DFT results

orthorhombic Ag7 Pt1 Zn1 (space group Imm2)
functional: r²SCAN+D3(BJ)+SOC
remark: doubtful: it includes the strain energy of another functional's geometry
PtZn8–PtAg8 mixing energy (I4/mmm endmembers as reference): -6.598 meV per atom

cubic Al3 Fe5 (space group Im-3m), point defect Pb_Al, 1 in 12
functional: r²SCAN
remark: doubtful: the cells may differ in a second way, such as a distortion that only some of them made, so their differences needn't come from the stated change
density of states N(E) averaged over approximately EF ± 0.4 eV: 0.658 states/eV per atom
electron spin polarization in an energy window around EF: -46.42 %
total spin magnetic moment of the cell: 48.46 μ_B
maximum local spin moment: 2.779 μ_B

monoclinic Co1 Pd7 (space group C2/m)
functional: HSE06
density of states N(E) averaged over approximately EF ± 0.4 eV: 0.509 states/eV per atom
electron spin polarization in an energy window around EF: -48.20 %
maximum local spin moment: 2.565 μ_B

Zr2MoB6 (space group P6/mmm), Ti substituting for Zr, 1 in 12
functional: LDA
density of states N(E) averaged over approximately EF ± 0.4 eV: 0.372 states/eV per atom
electron spin polarization in an energy window around EF: 0.11 %
maximum local spin moment: 0.018 μ_B

monoclinic Cd1 Cs4 Pb2 Zn1 (space group C2/m)
functional: HSE06
theoretical largest gap near EF: 0.677 eV
theoretical ε(lowest unoccupied) − ε(highest occupied): 0.677 eV

monoclinic C5 Ti3 V2(0 1 0) surface (space group C2/m), 8.4 Å film
functional: HSE06
work function φ: 4.16 eV

Sr2TaO4 (space group I4/mmm)
functional: MACE-MPA-0 (machine-learned potential)
min. optical phonon freq. at Γ (imag. as negative): 73.71 cm^-1

rhombohedral Cl1 Sb1 Se1 (space group R-3m), freestanding sheet, 3 layers
functional: r²SCAN+D3(BJ)
remark: doubtful
electron affinity (EA): 5.34 eV

monoclinic As1 Ga3 P1 Sb1 (space group Cm)
functional: PET-MAD-S 1.6 (machine-learned potential)
heat of formation: -0.34 eV/atom

monoclinic Co1 Fe1 Te4 (space group P2/m), freestanding sheet, 2 layers
functional: r²SCAN+rVV10
mean nearest-neighbour (NN) spacing: 2.546 Å
z_max − z_min of the atomic positions: 8.634 Å
mean interlayer distance: 5.758 Å

orthorhombic Al1 Pt5 Zn2 (space group Pbam), point defect Au_Pt (next to 1 Al, 7 Pt and 4 Zn), 1 in 20
functional: r²SCAN+SOC
remark: doubtful: it includes the strain energy of another functional's geometry
energy of substitution: 0.33 eV

trigonal Ga4 In2 P3 Sb3 (space group P3m1), neutral point defect Ga_P (next to 3 Ga and 1 In), 48-atom cell
functional: AM05
theoretical ε(lowest unoccupied) − ε(highest occupied): 0.000 eV

rhombohedral Hf1 N2 Ti1 (space group R3m)
functional: r²SCAN
density of states N(E) averaged over approximately EF ± 0.4 eV: 0.367 states/eV per atom

hexagonal Al6 Cu3 Li1 Ni2 Zr6 (space group P-6)
functional: r²SCAN
V/N: 16.4 Å³ per atom

monoclinic Br1 O2 Sr1 Tl1 (space group P21/m)
functional: HSE06
theoretical direct band gap: 3.745 eV

Pt3PdTe8 (space group C2/m), I substituting for Te (site 1 of 3), 1 in 24
functional: HSE06
remark: doubtful: the cells may differ in a second way, such as a distortion that only some of them made, so their differences needn't come from the stated change
density of states N(E) averaged over approximately EF ± 0.4 eV: 0.309 states/eV per atom

wurtz-stannite Ag2CdSiS4, point defect Bi_Si, 1 in 4
functional: HSE06
theoretical largest gap near EF: 1.257 eV
theoretical ε(lowest unoccupied) − ε(highest occupied): 0.656 eV
total spin magnetic moment of the cell: 1 μ_B
maximum local spin moment: 0.190 μ_B
measured: undoped Ag2CdSiS4 (Pmn21): band gap 2.56 eV (powder, diffuse reflectance)

Y2PdGa7 (space group P4mm), neutral H interstitial, 30-atom cell
functional: r²SCAN
density of states N(E) averaged over approximately EF ± 0.4 eV: 0.264 states/eV per atom

PbSbO2I (space group Cmcm)
functional: HSE06
V/N: 22.2 Å³ per atom

stannite-type Cu2HgGeS4, point defect Pb_Hg, 1 in 4
functional: BEEF-vdW
energy of substitution: -0.40 eV

monoclinic Al1 Au1 Ge1 Se4 (space group C2)
functional: HSE06
remark: doubtful
hole effective mass (harmonic mean over directions): 1.249 mₑ

rhombohedral Al2 Cu1 Ni2 (space group R3m), neutral point defect Ni_Cu, 35-atom cell, from the pure elements
functional: BEEF-vdW
remark: doubtful: it includes the strain energy of another functional's geometry
formation energy: -0.35 eV

hexagonal Fe6 P4 Zr1 (space group P-6m2), neutral point defect V_Fe (4-fold site), 33-atom cell
functional: LDA
density of states N(E) averaged over approximately EF ± 0.4 eV: 0.820 states/eV per atom

Fe2Pd6Au (space group Fmmm), neutral Pd-on-Fe antisite, 27-atom cell
functional: r²SCAN
remark: doubtful
total spin magnetic moment of the cell: 23.14 μ_B

triclinic C3 Cr2 Hf2 (space group P-1), point defect Mo_Cr, 1 in 10
functional: r²SCAN
density of states N(E) averaged over approximately EF ± 0.4 eV: 0.528 states/eV per atom

monoclinic Mo4 Ta1 W2 (space group Cm)
functional: r²SCAN
density of states N(E) averaged over approximately EF ± 0.2 eV: 0.428 states/eV per atom

orthorhombic Ag2 S1 Te1(1 0 0) surface (space group Cmc21), 6.7 Å film
functional: HSE06
electron affinity (EA): 3.91 eV

FeAl6Ge2 (space group P-62m), (10-10) surface, 5.8 Å film
functional: r²SCAN+rVV10
E_surf: 0.94 J m-2

orthorhombic Ba1 O6 Sn4 Sr1 (space group Amm2)
functional: PBEsol
remark: doubtful: the cell and its end members may not have kept one structure
BaSn2O3–SrSn2O3 mixing energy (Cmcm endmembers as reference): -1.798 meV per atom

LaY2AlC (space group P4/mmm), neutral La vacancy, 40-atom cell
functional: HSE12s
density of states N(E) averaged over approximately EF ± 0.4 eV: 0.539 states/eV per atom

rhombohedral Cd2 S1 Te1(11-20) surface (space group R3m), 8.7 Å film
functional: PBEsol
E_vac − E_VBM: 5.54 eV

InGaAl3Sb5 (space group R3m), (11-20) surface, 4.4 Å film
functional: HSE06
theoretical direct band gap: 2.030 eV